Computed values

[r²SCAN] HgTe [P3221, No. 154], biaxially strained by -2% in the (0001) plane: mean atomic volume = 32.0 Å3/atom; vs experiment: unstrained HgTe (F-43m): volume = 33.50 Å³/atom (diffraction)
[PBE] GeAs2STe3 [Imm2, No. 44], pressurized to 2 GPa: mean atomic volume = 26.4 Å3/atom
[MACE-MPA-0 (machine-learned potential)] Fe2Pd [I4/mmm, No. 139]: mean atomic volume = 13.4 Å3/atom
[PBE] TiNiSi2 [P4/mmm, No. 123], biaxially strained by +1.5% in the (001) plane: mean atomic volume = 13.1 Å3/atom
[PBE+D3(BJ)] NbMoSn2S8 [Pmm2, No. 25], biaxially strained by +1.5% in the (010) plane: mean atomic volume = 20.8 Å3/atom
[PBE+D3(BJ)] SnO2 [P6222, No. 180]: mean atomic volume = 22.9 Å3/atom; vs experiment: SnO2 (P42/mnm): volume = 11.92 Å³/atom (diffraction)
[PET-OMat-S (machine-learned potential)] MoTi2C2Si [P-6m2, No. 187]: mean atomic volume = 12.0 Å3/atom
[PBEsol] normal spinel Mg2SnO4 [Fd-3m, No. 227]: mean atomic volume = 11.3 Å3/atom
[PBEsol] VW2Ge3Si3 [I4mm]: mean atomic volume = 13.9 Å3/atom
[r²SCAN] LaLuAl2O6 [I-42m, No. 121]: mean atomic volume = 10.3 Å3/atom
[SevenNet-0 (machine-learned potential)] SiGe [Imm2, No. 44]: mean atomic volume = 22.0 Å3/atom
[PW91] TiSi2 [Fm-3m, No. 225]: mean atomic volume = 17.9 Å3/atom; vs experiment: TiSi2 (Fddd): volume = 14.14 Å³/atom (diffraction)